Measurements on Nb3B4 (Immm) find a volume of 10.97 Å³/atom (diffraction). According to SevenNet-l3i5 (machine-learned potential), Nb3B4 in No. 71 has a volume of 10.6 Å³/atom.

According to PET-OMAD-S (machine-learned potential), Rh3Ti5 in No. 229 has a lowest optical phonon at the zone centre (negative if imaginary) of 125.5 cm⁻¹.

According to HISS, ZnCo2Y in No. 160 (remark: doubtful: it relaxed to a cell whose proportions differ from the given one's by over 8%) has a net magnetic moment of 0.77 μB/atom.

According to r²SCAN, fluorite-type nickel disilicide (under +4.5% shear between [110] and [001]) has a density of states within about 0.2 eV of the Fermi level of 0.283 states/eV per atom, a mean Fermi velocity of 6.345 10⁵ m/s, an energy relative to the unstrained cell of 8.339 meV/atom and a shear stress of 4.327 GPa.

At the LDA (VWN) level, HfTe2 (hafnium ditelluride) in No. 186 (at a pressure of 4.5 GPa) shows a density of states within about 0.2 eV of the Fermi level of 0.328 states/eV per atom.

At the DFT-LDA level, GaAl2CuLa in No. 107 (biaxially strained by -1.5% in the (001) plane) shows a volume of 18.1 Å³/atom.

According to WC, Sc6Y2N in No. 225 (remark: doubtful: it includes the strain energy of another functional's geometry) has a formation energy of -0.34 eV/atom.

According to HSE, B2 MnNi in No. 221 (uniaxial [110] strain of +0.8%) (remark: without LO-TO splitting) has a highest zone-center phonon frequency of 258 cm-1.

According to r²SCAN, Ni3Ca2 in No. 164 has a density of 3.833 g/cm³, a mean distance to the nearest neighbour of 2.460 Å, a lattice constant a of 3.992 Å, a lattice constant c of 8.045 Å and a mean distance from the Ca site to its first shell of neighbours of 2.646 Å.

According to GGA-PBEsol, AuSrAs in No. 194 (remark: without LO-TO splitting) has a highest zone-center phonon frequency of 168 cm-1.

According to r²SCAN, ferroelectric LN in No. 161 (under uniaxial strain of +2.4% in the [0001] direction, other dimensions fixed) has a mean distance to the nearest neighbour of 1.916 Å, a shortest distance from O to its first shell of neighbours of 1.876 Å and a longest distance from O to its first shell of neighbours of 2.252 Å.

According to MS-PBEl, RuW in No. 51 has a density of states within about 0.2 eV of the Fermi level of 1.034 states/eV per atom and a mean Fermi velocity of 3.771 10⁵ m/s.